Simulation summary

Compound & Space group & System & Functional & Remark & Result & experiment \\
\hline
Ca2AlNbS6 & R3, No. 146 & - & PET-OMat-S (machine-learned potential) & - & frequency of the lowest Γ-point optical mode (negative values denote imaginary frequencies) 103.4 cm^-1 & - \\
Eu2FeSb2 & P63mc & - & PBE+U & - & a-axis length 4.781 Å; c-axis lattice parameter 14.94 Å & - \\
CoFe & Pm-3m, No. 221 & - & DFT (PBE) & - & density of states N(E) averaged over approximately E_F ± 0.2 eV 0.597 states/eV per atom; Fermi-surface average of v_F 4.475 10⁵ m/s; spin polarization near the Fermi level -49.57 %; maximum local spin moment 2.925 Bohr magnetons & ordered moment = 2.9 μB (for Fe, ordered alloy, neutron diffraction and magnetometer) \\
MgPbSSe & R3m & - & PET-OMAD-S (machine-learned potential) & - & mean atomic volume 22.8 A^3/atom & - \\
Pb2ScNbO6 (PSN) & P4/mmm, No. 123 & - & r2SCAN meta-GGA & - & enthalpy of formation -2.52 eV/atom & - \\
AgSbBr4 & P3m1, No. 156 & - & DFT-LDA & - & theoretical minimum vertical band gap 1.012 eV & - \\
NbWSe2Te2 & P-6m2, No. 187 & - & SCAN & doubtful: it includes the strain energy of another functional's geometry & enthalpy of formation -0.47 eV/atom & - \\
CuAu-ordered In0.5Ga0.5Sb & - & - & WC & - & K_0 46 GPa & - \\
C15 SrPd2 & - & - & DFT-LDA & - & density of states N(E) averaged over approximately E_F ± 0.2 eV 0.490 states/eV per atom & - \\
GeBiGaTe4 & - & sheet & r2SCAN meta-GGA & - & density of states N(E) averaged over approximately E_F ± 0.2 eV 0.348 states/eV per atom & - \\
wurtzite cadmium(II) selenide & - & - & DFT (PBEsol) & - & frequency of the lowest Γ-point optical mode (negative values denote imaginary frequencies) 33.00 cm^-1 & - \\
zinc blende ZnS & F-43m, No. 216 & - & DFT (PBE) & - & mean atomic volume 20.1 A^3/atom & volume = 20.51 Å³/atom (diffraction) \\